r²SCAN+U gives MnU2O6 (P42/mnm) a largest site-resolved magnetic moment of 4.27 Bohr magnetons, a μ_0M_s of 0.00 T and an energy by which FM order is favored over the best competing order of -1 meV per magnetic atom.

r²SCAN predicts that the potassium zinc phosphide KZnP (P6₃/mmc) has a theoretical density of 3.12 g/cm^3 and an energy above the lowest-energy combination of other phases of -106 meV per atom.

r²SCAN+rVV10 predicts that the sodium magnesium aluminum sulfide NaMg₃AlS₅ (Cm) has a theoretical density of 2.69 g/cm^3, an energy above the lowest-energy combination of other phases of 53 meV per atom and an energy of cohesion of 4.10 eV/atom.

HSE predicts that the rubidium nickel telluride Rb₂Ni₃Te₄ (Fmmm) has a calculated band gap of 1.21 eV.

r²SCAN predicts that LuPd2Pb (P63/mmc) has a theoretical density of 12.13 g/cm^3, an energy above the lowest-energy combination of other phases of 31 meV per atom, an energy of cohesion of 4.53 eV/atom and a density of states at the Fermi level of 0.45 per eV per atom.

r²SCAN predicts that Li2SiO3 (C2/m) has a theoretical density of 3.33 g/cm^3, an energy above the lowest-energy combination of other phases of 74 meV per atom and an energy of cohesion of 5.38 eV/atom. In experiments on Li2SiO3 (orthorhombic, Cmc21), the density is 2.478 g/cm³.

r²SCAN predicts that Li₂BeCO₄ (I4̄) has a magnetic moment of 0.00 μ_B/atom.

HSEsol gives Be4TeSe3 (Pmn21) a volume per atom of 18.0 A^3/atom.

r²SCAN+rVV10 gives Li2Ca3Sb4 (P21/c) a volume per atom of 26.7 A^3/atom.

r²SCAN+U+rVV10 predicts that the nickel tungsten chloride NiW₂Cl₈ (C2/m) has a heat of formation of -1.02 eV/atom.

PBEsol+DMFT at 600 K, paramagnetic gives KMnO2 (Pmmn) (double counting: following, kelvin: 600) a largest screened local moment along one axis from paramagnetic DMFT of 3.9 Bohr magnetons and a largest instantaneous local magnetic moment along one axis from DMFT of 4.00 Bohr magnetons.

r²SCAN gives the scandium cobalt silicide Sc₂Co₃Si (P6₃/mmc) a heat of formation of -0.52 eV/atom.

r²SCAN+rVV10 predicts that V3CAs (Cmcm) has a volume per atom of 11.9 A^3/atom. As measured, it has a volume of 12.21 Å³/atom (diffraction).

r²SCAN gives Hf₄CuZn₂ intermetallic (Cmmm) a volume per atom of 17.9 A^3/atom.

r²SCAN predicts that the potassium gold fluoride KAuF₄ (Pm3̄m) has a heat of formation of -1.91 eV/atom.

HSE predicts that Mg2SbN3 (Aem2) has a calculated lowest direct bandgap of 2.74 eV.